At the PBEsol level, LiAg2Ga (Fm-3m) (on the lattice of LiAg2Al) shows a C44 of 59.36 GPa and a ν (Hill average) of 0.335. At the MACE-MPA-0 (machine-learned potential) level, hexagonal Hf₇ZrN₈ (P-6m2) shows a C44 of 125.7 GPa, a ν (Hill average) of 0.264, a longitudinal wave velocity of the polycrystalline aggregate of 6.005 km/s, a polycrystalline shear wave velocity of 3.401 km/s and a Debye temperature (elastic) of 495.3 K. According to MACE-MPA-0 (machine-learned potential), hexagonal Fe₆AgNi (P-6m2) has a C44 of 26.67 GPa, a ν (Hill average) of 0.400, a longitudinal wave velocity of the polycrystalline aggregate of 4.476 km/s, a polycrystalline shear wave velocity of 1.825 km/s and a Debye temperature (elastic) of 264.1 K. According to PET-OMat-S (machine-learned potential), VTaC2 (P4/mmm) has a C44 of 157.7 GPa. According to LDA, Ge2STe (R-3m) has a C44 of 71.70 GPa, a ν (Hill average) of 0.194, a longitudinal wave velocity of the polycrystalline aggregate of 4.786 km/s, a polycrystalline shear wave velocity of 2.948 km/s and a Debye temperature (elastic) of 346.6 K. According to SevenNet-l3i5 (machine-learned potential), Co3PtGeSi3 (R3) has a C44 of 42.58 GPa. At the PBEsol level, gamma-Ni shows a C44 of 148.9 GPa and a maximum site-projected spin moment of 0.637 μ_B. Measurements on it find a C44 of 118.5 GPa (298 K) and an ordered moment of 0.6 μB (for Ni, reduced to saturation at 0 K). At the PET-OMat-S (machine-learned potential) level, Ge5Si2C3 (R3m) shows a C44 of 53.33 GPa. At the SevenNet-l3i5 (machine-learned potential) level, trigonal Ta₂GeC (P3m1) shows a C44 of 14.10 GPa, a ν (Hill average) of 0.414, a longitudinal wave velocity of the polycrystalline aggregate of 3.893 km/s, a polycrystalline shear wave velocity of 1.487 km/s and a Debye temperature (elastic) of 196.5 K. At the SevenNet-0 (machine-learned potential) level, Gd2Au2GaAs (P-6m2) shows a C44 of 19.65 GPa. At the PBE level, bcc Cr (remark: doubtful) shows a C44 of 103.7 GPa, a ν (Hill average) of 0.288, a longitudinal wave velocity of the polycrystalline aggregate of 7.599 km/s, a polycrystalline shear wave velocity of 4.146 km/s and a Debye temperature (elastic) of 608.8 K. When it is measured, the C44 is 100 GPa (bcc), the Poisson's ratio is 0.209 (polycrystal), the longitudinal speed of sound is 6.65 km/s (isotropic), the transverse speed of sound is 3860 m/s and the Debye temperature is 630 K (calorimetric, low-temperature limit). At the PET-OMat-S (machine-learned potential) level, CoCuSn2 (P-6m2) shows a C44 of 53.51 GPa. At the PET-OMat-S (machine-learned potential) level, HfZrNi6 (P-6m2) shows a C44 of 65.40 GPa, a ν (Hill average) of 0.318, a longitudinal wave velocity of the polycrystalline aggregate of 5.266 km/s, a polycrystalline shear wave velocity of 2.723 km/s and a Debye temperature (elastic) of 386.4 K. According to PET-OMAD-S+D3(BJ) (machine-learned potential), Mg2SSe (P-4m2) has a C44 of 19.39 GPa, a ν (Hill average) of 0.389, a longitudinal wave velocity of the polycrystalline aggregate of 5.061 km/s, a polycrystalline shear wave velocity of 2.161 km/s and a Debye temperature (elastic) of 253.8 K. According to vdW-DF-cx, CsCl-type VRu has a C44 of 107.0 GPa, a ν (Hill average) of 0.369, a longitudinal wave velocity of the polycrystalline aggregate of 6.266 km/s, a polycrystalline shear wave velocity of 2.857 km/s and a Debye temperature (elastic) of 404.8 K. At the PBEsol level, cubic CaAu₂Cd (Fm-3m) (fixed CaPd₂Cd cell) shows a C44 of 61.19 GPa and a ν (Hill average) of 0.391. At the MACE-MPA-0 (machine-learned potential) level, Sr2TiMnO6 (P4/mmm) shows a C44 of 96.52 GPa. According to PBEsol, hexagonal-diamond Ge (P63/mmc) has a C44 of 38.53 GPa. At the PBEsol level, tetragonal WSeO₆ (P4mm) shows a C44 of 39.81 GPa, a ν (Hill average) of 0.231, a longitudinal wave velocity of the polycrystalline aggregate of 5.796 km/s, a polycrystalline shear wave velocity of 3.428 km/s and a Debye temperature (elastic) of 480.9 K. According to CHGNet 0.3.0 (machine-learned potential), rhombohedral Bi₂RuFeO₆ (R3) has a C44 of 24.43 GPa, a ν (Hill average) of 0.363, a longitudinal wave velocity of the polycrystalline aggregate of 3.465 km/s, a polycrystalline shear wave velocity of 1.607 km/s and a Debye temperature (elastic) of 228.7 K. At the SevenNet-0 (machine-learned potential) level, trigonal ScGaN₂ (P3m1) (fixed ScInN₂ cell) shows a C44 of 51.20 GPa. According to Stillinger-Weber (force field), HgZn5STe5 (P3m1) has a C44 of 20.08 GPa, a ν (Hill average) of 0.339, a longitudinal wave velocity of the polycrystalline aggregate of 3.784 km/s, a polycrystalline shear wave velocity of 1.869 km/s and a Debye temperature (elastic) of 206.9 K. At the PET-OMat-S (machine-learned potential) level, In2Ga3As3P2 (R3m) shows a C44 of 30.40 GPa, a ν (Hill average) of 0.254, a Vickers hardness predicted by an empirical model of 5.207 GPa, a longitudinal wave velocity of the polycrystalline aggregate of 4.650 km/s, a polycrystalline shear wave velocity of 2.669 km/s and a Debye temperature (elastic) of 302.3 K. At the SevenNet-0+D3(BJ) (machine-learned potential) level, tetragonal YSi₂NbO₈ (I-4) shows a C44 of 66.87 GPa, a ν (Hill average) of 0.309, a longitudinal wave velocity of the polycrystalline aggregate of 7.663 km/s, a polycrystalline shear wave velocity of 4.031 km/s and a Debye temperature (elastic) of 621.1 K. According to MACE-MPA-0 (machine-learned potential), CaZnO2 (P3m1) has a C44 of 23.40 GPa, a ν (Hill average) of 0.385, a longitudinal wave velocity of the polycrystalline aggregate of 5.577 km/s, a polycrystalline shear wave velocity of 2.416 km/s and a Debye temperature (elastic) of 328.3 K. According to PBE, B2 RuHf has a C44 of 79.81 GPa, a ν (Hill average) of 0.287, a longitudinal wave velocity of the polycrystalline aggregate of 4.920 km/s, a polycrystalline shear wave velocity of 2.688 km/s and a Debye temperature (elastic) of 346.9 K. According to PET-OMat-S (machine-learned potential), hcp Cu has a C44 of 40.97 GPa, a ν (Hill average) of 0.349, a longitudinal wave velocity of the polycrystalline aggregate of 4.810 km/s, a polycrystalline shear wave velocity of 2.319 km/s and a Debye temperature (elastic) of 340.8 K. When Cu (3-layer polytype, Fm-3m) is measured, the Debye temperature is 315 K (calorimetric, fitted where Cm = half of 3R). When Cu (Fm-3m) is measured, the Poisson's ratio is 0.35 (annealed), the longitudinal speed of sound is 4.759 km/s (annealed) and the transverse speed of sound is 2.27 km/s (298 K). According to PBE, cubic Mg₇V (Fm-3m) (remark: not the ground state) has a C44 of 37.30 GPa, a maximum site-projected spin moment of 2.462 μ_B and a ν (Hill average) of 0.336. According to MACE-MPA-0 (machine-learned potential), hexagonal Ni₃AgBi (P-6m2) has a C44 of 13.18 GPa and a ν (Hill average) of 0.425. According to MACE-MPA-0+D3(BJ) (machine-learned potential), rhombohedral ScZnInO₄ (R3m) has a C44 of 47.02 GPa. At the MACE-MPA-0 (machine-learned potential) level, Nb2TaMoP4 (P-6m2) shows a C44 of 157.3 GPa. According to GFN1-xTB (tight binding), trigonal SnSi₃ (P3m1) has a C44 of 23.53 GPa, a ν (Hill average) of 0.317, a Vickers hardness predicted by an empirical model of 4.659 GPa, a longitudinal wave velocity of the polycrystalline aggregate of 5.739 km/s, a polycrystalline shear wave velocity of 2.972 km/s and a Debye temperature (elastic) of 342.8 K.